Calculated properties

r2SCAN gives GaAl5P6 (P-4m2) (pressure: 1 GPa) a mean atomic volume of 20 Å³ per atom.
r2SCAN gives Cu2O (Pn-3m) (uniaxial [110] strain of -1.5%) a theoretical minimum direct energy gap of 0.767 eV. Experimentally, unstrained Cu2O (Pn-3m) has a band gap of 2.0 eV (0 K).
PBEsol gives KRbLaYTe4 (P2/m) (ε_biax = -1.6% in the (001) plane) a strain energy per atom of 3.220 meV atom⁻¹ and an average in-plane stress (σxx + σyy)/2 (tensile > 0) of -0.885 GPa.
GFN1-xTB (tight binding) predicts that Si3C (P-3m1) has a density of states within about 0.2 eV of the Fermi energy of 0.147 states/eV per atom.
r2SCAN gives B2 RuAl (under +4.5% shear between [001] and [110]) a density of states within about 0.2 eV of the Fermi energy of 0.755 states/eV per atom, an average electron speed at the Fermi level of 5.770 10⁵ m/s, a strain energy per atom of 11.33 meV atom⁻¹ and a tangential stress of 6.120 GPa.
SevenNet-l3i5 (machine-learned potential) gives NbRh2Cu (Fm-3m) a formation enthalpy of -0.4 eV per atom.
PBEsol gives Tm2In (P63/mmc) (at 3 GPa) a mean atomic volume of 26 Å³ per atom. Experiment gives Tm2In (P63/mmc) at ambient pressure a volume of 26.58 Å³/atom (diffraction).
PBEsol predicts that HfAlC2 (P4/mmm) (+1.2% uniaxial strain along [001]) (remark: without LO-TO splitting) has a highest-frequency Γ mode without LO–TO splitting of 628 1/cm.
r2SCAN+rVV10 predicts that Sr2NiI6 (C2/m) has a density of 5.186 g/cm³, a mean nearest-neighbour distance of 2.963 Å, a lattice parameter along the a axis of 13.83 Å, a cell parameter along the b axis of 4.437 Å, a cell parameter along the c axis of 10.40 Å and an angle between the a and c axes of the conventional cell of 92.73 degrees.
HSE06 predicts that Ti2Pt2SnSi (R3m) has a theoretical minimum direct energy gap of 1.729 eV.
SOGGA predicts that BeZn5Se6 (P3m1) has a hole eff. mass (directional harmonic avg.) of 0.298 m_e.
WC predicts that Ca2AuP (Fm-3m) has a theoretical energy gap of 0.3 eV.
PBEsol gives Li2TlAsI6 (R-3) (uniaxial [0001] strain of +1%) a mean atomic volume of 36 Å³ per atom.
evGW0@r2SCAN gives Cs2Na2HfTe4 (C222) a theoretical energy gap of 3.8 eV.
PET-OMat-S (machine-learned potential) gives CaAlSi (Cmcm) a mean atomic volume of 21 Å³ per atom.
HISS gives Y3InO (Pm-3m) a mean atomic volume of 22 Å³ per atom.
r2SCAN-L gives LaAl2Si2 (P-3m1) a density of states within about 0.2 eV of the Fermi energy of 0.386 states/eV per atom.
DD-RSH-CAM predicts that InGaB2N4 (I-42m) has a theoretical energy gap of 3.7 eV.
HSE06 gives VNi (P2_1/m) a density of states within about 0.2 eV of the Fermi energy of 0.787 states/eV per atom, an average electron speed at the Fermi level of 3.734 10⁵ m/s, a shear modulus (VRH average) of 92.07 GPa, an aggregate Young's modulus Y (VRH) of 243.3 GPa, a Poisson's ratio (Voigt–Reuss–Hill average) of 0.321 and a polycrystalline longitudinal sound velocity of 6.654 km/s.
r2SCAN gives Sc3Al3N2O6 (C2/m) a lattice parameter along the a axis of 10.25 Å, a cell parameter along the b axis of 5.928 Å, a cell parameter along the c axis of 6.009 Å, a density of 3.747 g/cm³, a mean nearest-neighbour distance of 1.959 Å and an angle between the a and c axes of the conventional cell of 124.4 degrees.
r2SCAN predicts that Ga5P4As (R3m) (in the Ga5P4Sb lattice) (remark: without LO-TO splitting) has a highest-frequency Γ mode without LO–TO splitting of 365 1/cm.
PBEsol predicts that RbTaSI2Cl2 (C2) has a formation enthalpy of -1.2 eV per atom.
HSE12 predicts that W3Rh5 (Amm2) (remark: doubtful: the average over energy may be far from the value at the Fermi level itself, and can even change the other way) has a density of states within about 0.2 eV of the Fermi energy of 0.460 states/eV per atom.
sX-LDA gives Ba2MoO4 (I4/mmm) a theoretical energy gap of 0.0 eV.